In experiments on Bi4Te3 (R-3m), the volume is 34.22 Å³/atom (diffraction). With vdW-DF-cx, we obtain for pilsenite (Bi4Te3) [R-3m] a volume of 33.8 Å^3/atom. With derived from HSE06, and from the study of doping limits (r²SCAN+rVV10, against HSE06's band edges), we obtain for CdGaSbTe [R3m] an energy span from the hole-doping limit to the electron-doping limit of 1.11 eV. Calculations on a (201) slab of Mg4Ag2Ga5 [P2/m] with r2SCAN yield an E_surf of 0.85 J m⁻². With r2SCAN, we obtain for a (101) slab of CaSn2O3 [Pnma] an E_surf of 0.55 J m⁻². Calculations on Sr2Sb2O7 [Imma] with r2SCAN yield a calculated density of 5.86 g/cm^3, a formation energy with respect to competing phases of -51 meV per atom and a cohesion energy of 4.90 eV/atom. Experiment gives Au2O3 (Fdd2) a volume of 12.95 Å³/atom (diffraction). With r2SCAN, we obtain for Au2O3 [Fdd2] a volume of 13.3 Å^3/atom. Calculations on a (121) slab of YMnIr [Imma] with r2SCAN yield a work function φ of 3.59 eV. With r²SCAN+U, we obtain for Sr2MnCl6 [P21/c] a ΔE_f of -2.43 eV/atom. Calculations on Sc3MoN4 [I-43m] with HSE06 yield a computed smallest direct band-gap energy E_g,dir of 1.58 eV and a computed E_g (with SOC) of 1.57 eV. With r²SCAN+rVV10, we obtain for a (121) slab of lanthanum orthochromite (LaCrO3) [Pnma] a depth of the conduction band minimum below the vacuum level in semilocal DFT of 2.66 eV and a depth of the valence band maximum below the vacuum level in semilocal DFT of 5.12 eV. With r2SCAN, we obtain for the neutral S vacancy in skutterudite Sn3Ir2S3 a total magnetic moment change ΔM upon vacancy formation of 0.00 μ_B. With a fit to the RPA's screening (on r²SCAN's bands), we obtain for CaGa4O7 [C2/c] a screening wavenumber of 1.36 Å⁻¹.